{"compound": "FeVSb2O8", "space_group": "P2", "method": "r2SCAN+U", "volume [Å³/atom]": 10.9}
{"compound": "Cs₂Ta₄O₁₁", "space_group": "R-3m", "method": "r2SCAN", "density [g/cm³]": 5.63, "energy above competing phases [meV/atom]": 122, "cohesive energy [eV/atom]": 6.67}
{"compound": "silicon diiodide (SiI₂)", "space_group": "P-1", "method": "r2SCAN+rVV10", "volume [Å³/atom]": 38.3}
{"compound": "defect chalcopyrite cadmium gallium telluride", "observed": "volume 31.32 Å³/atom (diffraction)", "method": "rev-vdW-DF2", "volume [Å³/atom]": 32.4}
{"compound": "rhodochrosite (manganese carbonate)", "space_group": "R-3c", "method": "r2SCAN+U+rVV10", "net moment [μB/atom]": 0.00}
{"compound": "Ge2As2Te5", "space_group": "P-3m1", "method": "r2SCAN+rVV10", "volume [Å³/atom]": 27.7}
{"compound": "AgYSe2", "space_group": "P-3m1", "observed": "AgYSe2 (orthorhombic, AgErSe2 type, P212121): density 5.79 g/cm³ (X-ray density)", "method": "PBEsol", "density [g/cm³]": 6.43}
{"compound": "Pb₆Te₅I₂", "space_group": "C2/m", "method": "PBEsol", "net moment [μB/atom]": 0.00}
{"compound": "cesium hexafluorobismuthate (CsBiF₆)", "space_group": "R-3m", "method": "PBE", "energy of formation [eV/atom]": -2.23}
{"compound": "Rb₃CdInCl₆", "space_group": "R-3c", "method": "G0W0@r2SCAN", "calculated excess of the least direct gap over the band gap by G0W0, before the exciton [eV]": 0.07}
{"compound": "MgGe(BO₃)₂", "space_group": "R-3", "method": "Slack's formula on r2SCAN's elastic constants", "lattice thermal conductivity at 300 K by Slack's formula [W/(m K)]": 25.7}
{"compound": "CdClF", "space_group": "P4/nmm", "method": "PBE0", "calculated least direct gap [eV]": 4.94, "density [g/cm³]": 5.02, "energy above competing phases [meV/atom]": 103}